Computed values

[DFT (PBEsol)] Y2Ga2AlN5 (space group R-3m): crystallographic density D_x = 6.178 g/cm³, average nearest-neighbor distance ⟨d_NN⟩ = 2.198 Å, a = 3.187 Å, lattice parameter c = 37.98 Å, average distance from the Y site to its 6 nearest neighbors = 2.330 Å
[DFT (PBEsol)] AlCl₆Cs₂Cu (space group P3̄m1): mean atomic volume = 26.1 Å³ per atom
[WC] Gd2O2S (space group I4/mmm): maximum local spin moment = 6.880 μ_B; vs experiment: Gd2O2S (P-3m1): ordered moment = 6.78 μB (powder, for Gd, 1.8 K, magnetisation plateau above 12 T)
[DFT (PBEsol)] MoO₆TeZn, atomically thin sheet, in the CdTeMoO₆ lattice (remark: doubtful): harmonic mean of the directional hole effective masses = 3.332 m₀
[TPSS] Zr4Nb2C3N3 (space group P-3m1), P-3m1 order with 17% unlike pairs (remark: doubtful: it includes the strain energy of another functional's geometry): relative energy taking the P3̄m1 atomic ordering with 33% unlike-species pairs as zero = 10.53 meV atom⁻¹
[DFT (PBE)] Cu₂GaInO₄ (space group P6̄m2), uniaxially strained by +1.5% along [0001], zero transverse strain: average nearest-neighbor distance ⟨d_NN⟩ = 1.942 Å, shortest O–neighbor distance in the first coordination shell = 1.877 Å, maximum distance from O to its first-shell neighbors = 2.085 Å
[DFT (PBEsol)] AlB₅N₄P₂ (space group Cm) (remark: doubtful: it includes the strain energy of another functional's geometry): formation enthalpy = -0.47 eV atom⁻¹
[PET-MAD-S 1.6+D3(BJ) (machine-learned potential)] S₇SeW₄ (space group P3m1): mean atomic volume = 18.3 Å³ per atom
[DFT (PBEsol)] B1 hafnium(IV) carbide: mean atomic volume = 12.2 Å³ per atom
[DFT (PBEsol)] Fe2CoPt2 (space group I4mm): net magnetization = 1.63 μB per atom
[MACE-MPA-0+D3(BJ) (machine-learned potential)] monoclinic nickel diphosphide, -0.8% biaxial strain parallel to (100) (remark: without LO-TO splitting): ω_max(Γ) = 420 cm-1
[LDA (VWN)] ZrWSe2Te2 (space group P3m1) (remark: doubtful): density of electronic states g(E) within roughly 0.4 eV on either side of the Fermi level = 0.504 states/eV per atom